Within optB86b-vdW, ilmenite NaBiO3 (R-3) is found to have a volume of 14.6 Å³/atom. Experiment gives it a volume of 14.31 Å³/atom (diffraction).